| Compound | Space group | Case | Functional | Remark | Result | measured |
|---|---|---|---|---|---|---|
| Pd2GeBi | Cm | +1% uniaxial strain along [100] | PW91 | - | theoretical energy gap 0.00 eV | - |
| WNb2Ta2C5 | #166 | +2% (0001) biaxial strain, out-of-plane dimension fixed | GGA-PBEsol | - | average nearest-neighbor distance ⟨dNN⟩ 2.231 Å; shortest bond length from Nb to its first coordination sphere 2.243 Å; first-shell Nb bond distance (max.) 2.270 Å | - |
| bcc elemental iron | #229 | uniaxial strain ε = -2.4% along [001] | DFT-LDA | - | DOS near EF (about ±0.2 eV) 0.983 states/eV per atom; Fermi-surface average of vF 4.101 10⁵ m/s; spin polarization near EF 42.94 %; largest on-site spin moment 2.105 Bohr magnetons | unstrained Fe (α, Im-3m): ordered moment = 2.175 μB (for Fe, 300 K, spin moment) |
| TaAuLiCl6 | #146 | pressure: 1.5 GPa | rev-vdW-DF2 | - | (V − V0)/V0 -6.036 % | - |
| B2 MgLa | Pm-3m | -3% biaxial strain in the (001) plane | r²SCAN+D3(BJ)-ATM | - | atomic volume 30.1 Å^3/atom | unstrained MgLa (Pm-3m): volume = 31.17 Å³/atom (diffraction) |
| Ni3Ag3Mn2 | #115 | - | DFT-LDA | - | net magnetic moment μ 1.14 Bohr magnetons per atom | - |
| Ag2KPS4 | #121 | - | GLLB-SC | - | electron effective mass m* 0.26 m0 | - |
| WZ gallium monoarsenide | - | - | PW91 | - | shear modulus (VRH average) 40.04 GPa; Young's modulus (Voigt–Reuss–Hill average) 98.57 GPa; elastic stiffness constant C11 120.7 GPa; elastic stiffness constant C12 38.07 GPa; elastic stiffness constant C13 23.18 GPa | GaAs (F-43m): shear modulus = 46.6 GPa; GaAs (zincblende, F-43m): Young's modulus = 120 GPa |
| ScBa2NbO6 | Amm2 | - | GGA-PBEsol | - | theoretical energy gap 1.68 eV | - |
| CdBaOS | #160 | - | GGA-PBE | - | frequency of the lowest Γ-point optical mode (negative values denote imaginary frequencies) 25.83 cm⁻¹; ε∞ (isotropic average) 5.969; directionally averaged long-wavelength refractive index 2.443 | - |
| Pt3Se4Te2 | #156 | (0001) plane strained biaxially by +2% | rev-vdW-DF2 | - | out-of-plane strain ε⊥ for the (0001) orientation -2.794 % | - |
| AgMo | #51 | - | TPSS | - | theoretical energy gap 0.00 eV | - |
| In3AlAs2P2 | Amm2 | - | r²SCANh | - | theoretical smallest direct gap 1.327 eV | - |
| Sc2AlGaN4 | Pm | - | GGA-PBE | - | electron effective mass m* 0.32 m0 | - |
| ordered ZnS0.5Se0.5 | #156 | (0001) plane strained biaxially by +0.8% | LAK | - | theoretical energy gap 2.50 eV | - |
| Pb5STe4 | I4/mmm | - | revPBE | doubtful: it includes the strain energy of another functional's geometry | formation enthalpy -0.46 eV per atom | - |
| full-Heusler Co2VSi | - | - | AM05 | - | DOS near EF (about ±0.2 eV) 1.252 states/eV per atom; Fermi-surface average of vF 1.810 10⁵ m/s; spin polarization near EF -5.85 %; largest on-site spin moment 0.873 Bohr magnetons | - |
| ordered Hf0.5Ti0.5N | #12 | (001) plane strained biaxially by +0.8% | r2SCAN meta-GGA | - | atomic volume 10.8 Å^3/atom | - |
| Cr4InAuSe8 | #216 | - | GGA-PBEsol | - | unit-cell parameter a 10.62 Å; ρ_calc 6.388 g/cc; average nearest-neighbor distance ⟨dNN⟩ 2.510 Å | - |
| InAuSeTe | #160 | - | SevenNet-0 (machine-learned potential) | - | elastic stiffness constant C44 3.34 GPa; ν (Hill average) 0.370; polycrystalline P-wave velocity 2.200 km/s; aggregate shear-wave velocity VS 0.999 km/s; Debye temperature derived from elastic moduli 106.2 K | - |
| lead chloroplatinate (PbPtCl6) | #166 | - | SevenNet-l3i5 (machine-learned potential) | doubtful: it relaxed to a cell whose proportions differ from the given one's by over 8% | atomic volume 31.8 Å^3/atom | - |
| Au2Sc2O3Se3 | #5 | +1% [100] uniaxial strain, lateral dimensions fixed | GGA-PBEsol | - | energy difference ΔE with respect to the unstrained lattice 0.998 meV/atom; σ (uniaxial, tension positive) 2.023 GPa | - |
| In2PSb | R3m | +1.5% shear strain between [1-100] and [11-20] | r2SCAN meta-GGA | - | energy difference ΔE with respect to the unstrained lattice 0.454 meV/atom; τ 0.370 GPa | - |
| Ti3La4O12 | #148 | - | MACE-MPA-0 (machine-learned potential) | - | formation enthalpy -3.50 eV per atom | - |